Calculated properties

Within mBEEF, Pd₂CuNiIn₄Bi₂ (space group P3m1) ((1+1) SL) (remark: doubtful: it includes the strain energy of another functional's geometry) is found to have an E_form of -0.19 eV per atom. barium platinum gallium germanide (BaPtGaGe₂) (space group I4mm) was studied in r2SCAN+SOC (remark: doubtful: it includes the strain energy of another functional's geometry), where its E_form equals -0.69 eV per atom. Within r2SCAN+SOC, the Hf-Pd compound HfPd₃ (space group Pm-3m) (remark: doubtful: it includes the strain energy of another functional's geometry) is found to have an E_form of -0.87 eV per atom. Experiment gives HfPd3 (P63/mmc) a formation enthalpy of -0.9172 eV/atom (powder, direct synthesis calorimetry). Within PBEsol, aluminum boride (AlB₂) (space group P6/mmm) is found to have an E_form of -0.07 eV per atom. Experiment gives it a formation enthalpy of -67 kJ/mol (hexagonal). LaRuAl3 (space group Pm-3m) was studied in r2SCAN, where its E_form equals -0.57 eV per atom. Within N12, Cu2GeSSe2 (space group Cmc21) is found to have an E_form of -0.23 eV per atom. Within HSE06, Lu₂NAs (space group R-3m) (remark: doubtful: it includes the strain energy of another functional's geometry) is found to have an E_form of -1.56 eV per atom. Ti₂TaMoGeSi (space group P4mm) ((1+1) SL) was studied in r2SCAN+rVV10 (remark: doubtful: it includes the strain energy of another functional's geometry), where its E_form equals -0.41 eV per atom. Within MACE-MPA-0 (machine-learned potential), barium calcium indium antimonide (Ba₂CaIn₂Sb₄) (space group C2/m) is found to have an E_form of -0.72 eV per atom. A nanosheet of cobalt selenide (CoSe) was studied in HSE06 (remark: doubtful: it includes the strain energy of another functional's geometry), where its E_form equals 0.18 eV per atom. strontium calcium copper antimonide (Sr₃CaCu₂Sb₂) (space group P-4m2) was studied in MACE-MPA-0 (machine-learned potential), where its E_form equals -0.53 eV per atom. Within OFR2, the Rh-Li-Zn-Ga compound RhLiZnGa (space group Pm) ((1+1) SL) (remark: doubtful: it includes the strain energy of another functional's geometry) is found to have an E_form of -0.43 eV per atom. TaMoIrRh (space group Pmmm) was studied in PBEsol, where its E_form equals -0.42 eV per atom. Within SevenNet-l3i5 (machine-learned potential), the Mn-Rh-Co-Ga compound MnRhCoGa (space group F-43m) is found to have an E_form of -0.36 eV per atom. Within r2SCAN, MgGeSbAs (space group I2₁2₁2₁) ((1+1) SL) is found to have an E_form of -0.22 eV per atom. Hf2CuPd (space group P21/m) (2 + 2 superlattice) was studied in HSE06, where its E_form equals -0.48 eV per atom. the Co-Cu-Ni-Ag compound Co₂Cu₂NiAg (space group Cm) ((2+2) SL) was studied in PBEsol, where its E_form equals 0.18 eV per atom. Within rVV10, niobium selenide (NbSe₂) (space group R-3m) is found to have an E_form of -0.77 eV per atom. Within PET-OMat-S (machine-learned potential), the Mn-Co compound MnCo₂ (space group Fmmm) is found to have an E_form of 0.09 eV per atom. strontium copper aluminum nitride (SrCuAlN) (space group P4/nmm) was studied in PET-MAD-S 1.6 (machine-learned potential), where its E_form equals -0.61 eV per atom. Within r2SCAN, SrLaCuSTe₂ (space group Cmcm) is found to have an E_form of -1.61 eV per atom. the V-Pd compound V₂Pd (space group P4/nmm) was studied in LDA (remark: doubtful: it includes the strain energy of another functional's geometry), where its E_form equals -0.17 eV per atom. the Ir-Ni compound IrNi₄ (space group I4/m) was studied in r2SCAN (remark: doubtful: it includes the strain energy of another functional's geometry), where its E_form equals 0.01 eV per atom. Within r2SCAN, Ca2SiGeO6 (space group Fm-3m) (1 + 1 superlattice) is found to have an E_form of -2.75 eV per atom. Y2Hf4C3N3 (space group P2/m) (1 + 1 superlattice) was studied in PET-OMat-S (machine-learned potential), where its E_form equals -1.35 eV per atom. Within r2SCAN-L, Nb2CrRh (space group P4/mmm) (remark: doubtful: it includes the strain energy of another functional's geometry) is found to have an E_form of -0.17 eV per atom. Within MACE-MPA-0 (machine-learned potential), the Ta-Nb-Pd compound TaNbPd₆ (space group Pmm2) ((1+1) SL) is found to have an E_form of -0.45 eV per atom. Within r2SCAN, the Ti-Cu-Ni compound Ti₄Cu₃Ni₃ (space group Cmmm) ((1+1) SL) (remark: doubtful: it includes the strain energy of another functional's geometry) is found to have an E_form of -0.25 eV per atom. Ag3Al (space group Pmmn) was studied in OFR2 (remark: doubtful: it includes the strain energy of another functional's geometry), where its E_form equals -0.06 eV per atom. Within PBEsol, YbPtSb (space group F-43m) is found to have an E_form of -0.97 eV per atom. the Sc-Ni-Au compound ScNi₄Au (space group F-43m) was studied in r2SCAN, where its E_form equals -0.38 eV per atom. BaMgSbH (space group P4/nmm) was studied in PET-OMat-S (machine-learned potential), where its E_form equals -0.71 eV per atom.